Computed values

r²SCAN+rVV10 gives Cd₃TeSe₂ [P3m1, no. 156] a G-modulus of 14 GPa and an E-modulus of 39 GPa.
r2SCAN meta-GGA predicts that low-pressure magnesium boronitride(11-20) surface has an E_surf of 1.20 J/m².
r²SCAN+rVV10 predicts that WTeSe(10-11) surface [P31c, no. 159] (remark: may be polar) has an E_surf of 0.85 J/m².
Measurements on SiO2 (P42/mnm) find a formation enthalpy of -874.4 kJ/mol (stishovite, 298 K). r²SCAN0 gives stishovite (silicon(IV) oxide) [P4₂/mnm, no. 136] an E_f of -2.96 eV/atom.
r²SCAN+rVV10 gives SnV2I6 [P-3m1] (remark: the magnetic order is undecided) a largest atomic magnetic moment of 2.71 Bohr magnetons, a net magnetization of 0.22 T and a min(E_non-FM) − EFM of 0.0 meV per magnetic atom.
r²SCAN for the defects, against the other code's G0W0 band edges predicts that SrBiSbO6 [P312] has a p-type pinning energy E_pin(p) − E_VBM(G₀W₀) of 2.09 eV and an E_CBM(G0W0) − EF at the n-type doping limit of -0.67 eV.
RPBE predicts that B6As [R-3m] (remark: −0.61 eV and −1.58 eV on other faces) has a RPBE ΔE_ads(*N) of 0.15 eV.
r2SCAN meta-GGA gives W₂Ti₂₁O₄₈ [Pmm2, no. 25] a volume per atom of 10.7 Å^3/atom.
Experimentally, SrTiO3 (I4/mcm) has a band gap of 3.26 eV (perovskite, single crystal, 3 K, optical absorption) and a band gap of 3.22 eV (perovskite, single crystal, 8 K, photoluminescence). HSE06 hybrid DFT predicts that antiferrodistortive strontium titanium trioxide has a computed smallest valence-to-conduction band separation at the same k-point of 3.38 eV and a computed band-gap energy (incl. SOC) of 3.37 eV.
the study of a defect (r²SCAN, against HSE06's band edges) gives an interstitial hydrogen atom in γ-copper monoiodide [F-43m, no. 216] a defect formation energy for a midgap Fermi level, minimized over the allowed atomic chemical potentials of 1.40 eV.
r²SCAN+rVV10 predicts that Al₂Te₃O₉ [P6₃/m, no. 176] has an energy gain upon hole self-trapping of 0.61 eV and a self-trapped hole (STH) level above Ev of 1.92 eV.
HSE06+D3 predicts that TeS₂ (tellurium disulfide) [R-3m, no. 166] has a magnetic moment per atom of 0.00 μB per atom.
optB86b-vdW predicts that In5O5(OH)Cl4 [P21/m] has a volume per atom of 18.0 Å^3/atom.
r2SCAN meta-GGA predicts that ReHf₁₅C₁₆ [Im-3m, no. 229] has a compression modulus of 251 GPa.
DFT-LDA gives the (10-12) facet of ZrN (zirconium(III) nitride) [P6₃/mmc, no. 194] an E_surf of 2.41 J/m².
r²SCAN+rVV10 gives HgCaO₂ [R-3m, no. 166] a theoretical density of 6.68 g cm⁻³, an E_compound − E_competing phases of -90 meV/atom and a cohesive energy per atom of 4.12 eV/atom.
r²SCAN+rVV10 predicts that K3SbO [P3m1] has a compression modulus of 14 GPa.
r²SCAN+rVV10 gives Cs₂C₂O₄ (dicesium oxalate) [P2₁/c, no. 14] a theoretical density of 3.94 g cm⁻³, an E_compound − E_competing phases of 23 meV/atom and a cohesive energy per atom of 5.26 eV/atom.
RPBE predicts that the (010) surface of Ni2VPb [Cmcm] has a RPBE ΔE_ads(*H) of -0.17 eV, a RPBE-calculated adsorption energy E_ads for OH of 0.53 eV and a RPBE ΔΔE_ads (H − OH) of -0.69 eV.
HSE06 hybrid DFT gives ordered Ga₀.₇₅Al₀.₂₅Sb₀.₂₅As₀.₇₅ [R3m, no. 160] a computed smallest valence-to-conduction band separation at the same k-point of 0.99 eV and a theoretical density of 4.95 g cm⁻³.
r²SCAN+rVV10 predicts that PdIrAs₄ [P2₁/c, no. 14] has an E_f of -0.41 eV/atom.
r2SCAN meta-GGA predicts that Ni₃LaGe₃ [P4/nmm, no. 129] has an E_f of -0.52 eV/atom.
r²SCAN+rVV10 predicts that ordered Cd₀.₅Zn₀.₅Te [Pna2₁, no. 33] has a G-modulus of 18 GPa and an E-modulus of 48 GPa.
r2SCAN meta-GGA predicts that Pt₃Y₇ [P6₃mc, no. 186] has an E_f of -0.89 eV/atom.